Calculated properties

We ran revPBE on Mg3SSeTe (space group P3m1) and found that its calculated bandgap energy is 1.59 eV.
When KLaZrNbO6 (space group F-43m) (at 5 GPa) is calculated with vdW-DF-C09, the density of states within about 0.2 eV of the Fermi energy is 0.236 states/eV per atom.
We ran r2SCAN meta-GGA on AuInO2 (space group P4/mmm) (remark: doubtful: it includes the strain energy of another functional's geometry) and found that its E_f is -0.34 eV atom⁻¹.
When a freestanding sheet of TlInNb2S4Se4 is calculated with DFT (PBE) (remark: doubtful), the workfunction is 5.59 eV.
When EuSe (europium monoselenide) (space group Fm-3m) (at the lattice parameters of EuS) is calculated with DFT-LDA, the Fermi-surface average of vF is 1.869 10⁵ m/s and the largest local spin magnetic moment μ_spin is 6.662 μB. Experiment gives unstrained EuSe (NaCl type, Fm-3m) an ordered moment of 6.96 μB (for Eu, extrapolated to 0 K).
We ran DFT (PBEsol) on GaN (gallium mononitride) (+1% equibiaxial strain in (0001)) and found that its static dielectric constant is 10.7. In experiments on unstrained GaN (P63mc), the static permittivity is 9 (300 K).
We ran SevenNet-l3i5 (machine-learned potential) on Zn3TeO6 (trizinc tellurate) (space group R3) and found that its lowest optical phonon frequency at Γ (imaginary shown as negative) is 91.06 cm⁻¹.
When Ni2NBr (space group P3m1) (at 5 GPa) is calculated with PET-MAD-S 1.6 (machine-learned potential), the average volume per atom is 13.6 Å³/atom.
We ran DFT (PBEsol) on ordered In0.5Ga0.5N (space group Cm) and found that its unit cell dimension a is 12.33 Å, its lattice constant b is 3.347 Å, its unit-cell parameter c is 5.840 Å, its density ρ is 6.623 g/cm^3, its average nearest-neighbour interatomic distance is 1.999 Å and its β (conventional cell) is 117.8 degrees.
We ran LAK on lanthanum ruthenium phosphide (LaRu2P2) (space group I4/mmm) and found that its average volume per atom is 18.4 Å³/atom.
When ZnSnN2 (zinc tin nitride) (space group R3m) (at the lattice parameters of ZnGeN2) is calculated with DFT (PBEsol), the average nearest-neighbour interatomic distance is 1.930 Å and the average Sn-site bond length (4 nearest neighbors) is 2.001 Å.
When titanium vanadium oxide (TiV3O8) (space group Pmm2) is calculated with DFT (PBE), the unit cell dimension a is 6.489 Å, the lattice constant b is 6.500 Å and the unit-cell parameter c is 5.791 Å.
When C14 TiZn2 (-3% equibiaxial strain in (0001)) is calculated with PET-OMat-S (machine-learned potential), the average volume per atom is 14.6 Å³/atom. When unstrained TiZn2 (P63/mmc) is measured, the volume is 15.19 Å³/atom (diffraction).
When MgZn3S2Se2 (space group P3m1) (+3% uniaxial strain along [1-100]) is calculated with PBE0@PBE, the calculated lowest direct band-gap energy E_dir is 3.272 eV.
When gallium aluminum nitride (GaAl2N3) (space group Cm) (Cm ordering, 50% unlike pairs) is calculated with PBEsol+D3 (remark: doubtful: it includes the strain energy of another functional's geometry), the E_f is -1.42 eV atom⁻¹.
We ran PET-OMAD-S (machine-learned potential) on WN (tungsten mononitride) (space group P63/mmc) and found that its K0 is 377 GPa. As measured, WN (P-6m2) has a bulk modulus of 342 GPa (powder, hydrostatic volume compression).
When intermetallic FeCoPtNi (space group Pmmm) (-1.6% equibiaxial strain in (010)) is calculated with DFT (PBEsol), the density of states within about 0.2 eV of the Fermi energy is 0.712 states/eV per atom, the Fermi-surface average of vF is 3.799 10⁵ m/s, the near-EF spin polarization is -37.82 %, the largest local spin magnetic moment μ_spin is 2.835 μB, the ΔE vs. the undeformed cell is 5.821 meV per atom and the mean in-plane stress σ∥ (positive = tensile) is -4.931 GPa.
When zirconium manganese aluminum arsenide (ZrMn6Al3As3) (space group P-6m2) is calculated with DFT (PBE), the density of states within about 0.4 eV of the Fermi energy is 0.651 states/eV per atom, the near-EF spin polarization is 15.48 % and the largest local spin magnetic moment μ_spin is 1.937 μB.
When ordered Hf0.5Zr0.5TaTe4 (space group P2/m) is calculated with r2SCAN+D3(BJ), the density of states within about 0.4 eV of the Fermi energy is 0.425 states/eV per atom.
We ran PET-MAD-S 1.6 (machine-learned potential) on ilmenite-type magnesium metagermanate (space group R-3) and found that its average volume per atom is 9.7 Å³/atom. Experimentally, MgGeO3 (R-3) has a volume of 9.67 Å³/atom (diffraction).
When intermetallic BaCdPb2 (space group Amm2) is calculated with SevenNet-0 (machine-learned potential) (remark: doubtful: it relaxed to a cell whose proportions differ from the given one's by over 8%), the lowest optical phonon frequency at Γ (imaginary shown as negative) is 21.01 cm⁻¹.
When intermetallic CoCuAl2 (space group Cmme) (-1.5% equibiaxial strain in (001)) is calculated with PET-OMAD-S (machine-learned potential), the average volume per atom is 11.8 Å³/atom.
When strontium bismuth niobium oxide (Sr2BiNbO6) (space group Amm2) is calculated with SevenNet-0 (machine-learned potential), the E_f is -2.41 eV atom⁻¹.
We ran DFT (PBEsol) on intermetallic MnNiBi2 (space group P-3m1) and found that its density of states within about 0.2 eV of the Fermi energy is 0.691 states/eV per atom, its near-EF spin polarization is -29.80 % and its largest local spin magnetic moment μ_spin is 3.661 μB.